Simulation summary

CaFeO2 (I41/amd)
functional: r2SCAN+U
largest atomic moment: 3.37 μB
magnetisation: 0.00 T

CrO4SeSn (P1)
functional: r2SCAN+U+rVV10
largest atomic moment: 2.40 μB
magnetisation: 0.00 T
lead of parallel spins over the best other order: -57 meV per magnetic atom

bunsenite (NiO)
functional: r2SCAN+U
largest atomic moment: 1.69 μB
expt.: ordered moment 2.2 μB (for Ni, 300 K, magnetic X-ray scattering)

MnPd2Zn (Pmma)
functional: r2SCAN
largest atomic moment: 4.10 μB
magnetisation: 0.00 T
size of the spin polarisation at Fermi level: 0.00 %
lead of parallel spins over the best other order: -25 meV per magnetic atom

CrCu2O4V (P2/m)
functional: r2SCAN
largest atomic moment: 2.39 μB
magnetisation: 0.00 T
lead of parallel spins over the best other order: -24 meV per magnetic atom

BaGa5Ti3 (C2/m)
functional: r2SCAN
largest atomic moment: 0.46 μB
magnetisation: 0.02 T
size of the spin polarisation at Fermi level: 5 %

Co3O4 (Fd-3m)
functional: r2SCAN+U+rVV10
largest atomic moment: 2.44 μB
magnetisation: 0.00 T
lead of parallel spins over the best other order: -16.1 meV per magnetic atom
expt.: ordered moment 3.26 μB (spinel, powder, for Co, 4.2 K, neutron diffraction)

FeF4 (I41md)
functional: HSE06
largest atomic moment: 3.13 μB
magnetisation: 0.00 T
lead of parallel spins over the best other order: -9 meV per magnetic atom

Co3GeNi4 (R-3m)
functional: r2SCAN
largest atomic moment: 1.77 μB
magnetisation: 0.95 T
size of the spin polarisation at Fermi level: 70 %
lead of parallel spins over the best other order: 49 meV per magnetic atom

FeMn2MoZr2 (Cmcm)
functional: r2SCAN
largest atomic moment: 3.07 μB
magnetisation: 0.00 T
size of the spin polarisation at Fermi level: 0.00 %
lead of parallel spins over the best other order: -58 meV per magnetic atom

BaHf5Sn3 (Pbcm)
functional: r2SCAN
remark: the magnetic order is undecided
largest atomic moment: 0.08 μB
magnetisation: 0.01 T
size of the spin polarisation at Fermi level: 11 %

Fe2HfLa (I4/mmm)
functional: r2SCAN
largest atomic moment: 2.63 μB
magnetisation: 0.60 T
size of the spin polarisation at Fermi level: 15 %
lead of parallel spins over the best other order: 31 meV per magnetic atom